KNa2VSe4 (I-42m)
functional: DFT (PBEsol)
electron effective mass m*: 0.90 mₑ

NiHf<sub>2</sub>GeSi(010) (C2/m, no. 12), 7.7 Å thick layer
functional: r2SCAN meta-GGA
WF: 4.39 eV

Sn<sub>2</sub>Nb(100) (I4/mcm, no. 140), 10.3 Å thick layer
functional: SCAN+rVV10
density of electronic states g(E) within roughly 0.2 eV on either side of the Fermi level: 0.891 states/eV per atom

PdPt<sub>2</sub>CaSr<sub>3</sub> (R3m, no. 160)
functional: SOGGA11
ΔH<sub>f</sub>: -0.48 eV atom⁻¹

Zn<sub>3</sub>MgS<sub>3</sub>Te (Pm, no. 6)
functional: HSE06 hybrid DFT
computed width of the largest electronic gap close to E<sub>F</sub>: 2.166 eV
computed highest occupied to lowest unoccupied eigenvalue gap: 2.166 eV

Ga<sub>2</sub>TeS (Cm, no. 8), neutral Ga-on-S antisite defect (site 3 of 3), relative to the pure elements, supercell of 36 atoms
functional: DFT-LDA
remark: doubtful: it includes the strain energy of another functional's geometry
energy of formation: 3.01 eV

Ba<sub>3</sub>SeF<sub>3</sub> (R-3, no. 148), As substituting for Se, 1 of 4 replaced
functional: DFT (PBEsol)
total spin moment m<sub>s</sub> of the cell: 0.997 Bohr magnetons
maximum atom-resolved spin moment: 0.013 Bohr magnetons

Ir<sub>4</sub>LaGe<sub>6</sub> (I-42m, no. 121)
functional: r2SCAN meta-GGA
volume: 18.2 Å3/atom

Cu2SnS3 (Fdd2), (010) surface, 5.7 Å film
functional: HISS
ionisation energy: 5.91 eV
expt.: Cu2SnS3 (Cc): ionisation energy = 5.18 eV (powder, photoemission yield spectroscopy)

Bi<sub>2</sub>NiZr<sub>4</sub>(101) (I4/mcm, no. 140), 9.2 Å thick layer
functional: r2SCAN+rVV10
WF: 3.53 eV

BiAgSBr<sub>2</sub> (Cmcm, no. 63), neutral missing Ag atom, supercell size: 30 atoms
functional: DFT-LDA
remark: doubtful
total spin moment m<sub>s</sub> of the cell: 0.000 Bohr magnetons
maximum atom-resolved spin moment: 0.000 Bohr magnetons

NbHf<sub>4</sub>C<sub>4</sub> (I4/m, no. 87), neutral missing C atom, supercell size: 36 atoms
functional: TASK
density of electronic states g(E) within roughly 0.4 eV on either side of the Fermi level: 0.364 states/eV per atom

TiIn<sub>2</sub>O<sub>3</sub>(100) (Pnma, no. 62), 6.0 Å thick layer
functional: HSE06 hybrid DFT
computed direct gap E<sub>g</sub>,dir: 2.933 eV

IrRuO<sub>4</sub> (Cmmm, no. 65), neutral C at an interstitial site, supercell size: 24 atoms
functional: HISS
density of electronic states g(E) within roughly 0.4 eV on either side of the Fermi level: 0.245 states/eV per atom

Ag<sub>6</sub>YMg (C2/m, no. 12), Pb substituting for Ag (next to 8 Ag, 3 Mg and 1 Y), dopant: Pb, 8.33%
functional: DFT (PBEsol)
density of electronic states g(E) within roughly 0.4 eV on either side of the Fermi level: 0.327 states/eV per atom

tungsten diarsenide (WAs<sub>2</sub>) (C2/m, no. 12), Ir substituting for W, 1 of 12 replaced
functional: r2SCAN meta-GGA
density of electronic states g(E) within roughly 0.4 eV on either side of the Fermi level: 0.350 states/eV per atom

GaAg<sub>2</sub>Ca<sub>4</sub> (R-3m, no. 166)
functional: MACE-MPA-0 (machine-learned potential)
ΔH<sub>f</sub>: -0.30 eV atom⁻¹

K<sub>2</sub>RbI<sub>3</sub> (Immm, no. 71)
functional: HSE06 hybrid DFT
electron effective mass m*: 0.34 mₑ

Pt3Cu2 (R-3m), neutral Pt-on-Cu antisite, 35-atom cell, Cu-rich
functional: PET-MAD-S 1.6 (machine-learned potential)
energy of formation: 0.51 eV

Zn<sub>2</sub>AuMn(100) (I-4m2, no. 119), 4.0 Å thick layer
functional: vdW-DF2
density of electronic states g(E) within roughly 0.2 eV on either side of the Fermi level: 0.675 states/eV per atom
maximum atom-resolved spin moment: 4.108 Bohr magnetons

Ga<sub>4</sub>CoRuSc<sub>3</sub> (P3, no. 143), neutral Co self-interstitial, supercell size: 27 atoms
functional: HSE06 hybrid DFT
density of electronic states g(E) within roughly 0.4 eV on either side of the Fermi level: 0.367 states/eV per atom

MoAg<sub>2</sub>Br<sub>6</sub>, neutral missing Ag atom in a sheet, relative to the pure elements, supercell of 36 atoms
functional: DFT (PBEsol)
energy of formation: 0.21 eV

MgS<sub>2</sub>(001) (Pa-3, no. 205), 9.1 Å thick layer
functional: LAK
CBM depth below vacuum: 2.85 eV

Mn<sub>2</sub>PtPd<sub>2</sub>Co<sub>4</sub> (C2/m, no. 12)
functional: DFT (PBEsol)
volume: 12.6 Å3/atom